Formula	Space group	System	Theory	Result	experimental value
rhombohedral ReSTe	R3m	at p = 1.5 GPa	PBE+D3(BJ)	N(E) within ~0.2 eV of EF 0.716 states/eV per atom; Fermi-surface average of vF 3.379 10⁵ m/s	-
SnSb	P6/mmm	at 3 GPa	LDA	N(E) within ~0.2 eV of EF 0.474 states/eV per atom; Fermi-surface average of vF 14.20 10⁵ m/s	-
tetragonal neodymium copper oxide (Nd2CuO4)	I4/mmm	-	r²SCAN	N(E) within ~0.2 eV of EF 1.246 states/eV per atom; spin polarization near the Fermi level 93.50 %; largest atomic spin magnetic moment 2.824 Bohr magnetons	ordered moment 1.3 μB (for Nd, roughly, at 0.4 K, by neutron scattering, on a single crystal)
TiAl	P4/nmm	-	r²SCAN	N(E) within ~0.2 eV of EF 0.860 states/eV per atom	-
orthorhombic GeSi4C4Sn	Imm2	biaxially strained by -1% in the (001) plane	PBE	N(E) within ~0.2 eV of EF 0.095 states/eV per atom; ΔE vs. the undeformed cell 2.485 meV/atom; average in-plane normal stress (+ tensile, − compressive) -2.995 GPa	-
Fe3Co3Ga2C	P4mm	at 3 GPa	rSCAN	N(E) within ~0.2 eV of EF 0.555 states/eV per atom; spin polarization near the Fermi level -16.25 %; largest atomic spin magnetic moment 2.779 Bohr magnetons	-
tetragonal K2TiMoO6	P4/mmm	-	SCAN	N(E) within ~0.2 eV of EF 0.092 states/eV per atom	-
tetragonal SnCuO2	P4mm	at p = 3 GPa	LDA	N(E) within ~0.2 eV of EF 0.459 states/eV per atom; Fermi-surface average of vF 3.430 10⁵ m/s	-
Ni2Au2CdGe	P-6m2	-	revPBE	N(E) within ~0.2 eV of EF 0.626 states/eV per atom	-
rhombohedral ordered GaAs0.2Sb0.8	R3m	biaxially strained by +2% in the (10-10) plane	PBEsol	N(E) within ~0.2 eV of EF 0.028 states/eV per atom; ΔE vs. the undeformed cell 6.919 meV/atom; average in-plane normal stress (+ tensile, − compressive) 2.078 GPa	-
WReS4	-	sheet, +1% biaxial strain in its plane	MS2	N(E) within ~0.2 eV of EF 0.491 states/eV per atom	-
trigonal TiReS3Te	P3m1	-	LAK	N(E) within ~0.2 eV of EF 0.648 states/eV per atom	-
tetragonal ScVZn2	P4/mmm	+3.6% shear, axes [100] and [001]	PBEsol	N(E) within ~0.2 eV of EF 0.866 states/eV per atom; Fermi-surface average of vF 2.018 10⁵ m/s; spin polarization near the Fermi level -14.66 %; largest atomic spin magnetic moment 1.344 Bohr magnetons; ΔE vs. the undeformed cell 5.377 meV/atom; shear stress σs 3.026 GPa	-
trigonal Pd2Cu2InSnBi2	P3m1	+2.25% shear, axes [1-100] and [0001]	r²SCAN	N(E) within ~0.2 eV of EF 0.342 states/eV per atom; ΔE vs. the undeformed cell 1.526 meV/atom; shear stress σs 1.063 GPa	-
FePdNiPt	P4/mmm	-1.2% biaxial strain in the (001) plane	PBEsol	N(E) within ~0.2 eV of EF 0.940 states/eV per atom; spin polarization near the Fermi level -59.87 %; largest atomic spin magnetic moment 3.082 Bohr magnetons; ΔE vs. the undeformed cell 3.524 meV/atom; average in-plane normal stress (+ tensile, − compressive) -3.563 GPa	-
trigonal TaWMoS6	P3m1	(0001) biaxial strain, ε∥ = +1.5%, ε⊥ = 0	r2SCAN+D3(BJ)	N(E) within ~0.2 eV of EF 0.261 states/eV per atom; ΔE vs. the undeformed cell 7.585 meV/atom; average in-plane normal stress (+ tensile, − compressive) 4.255 GPa	-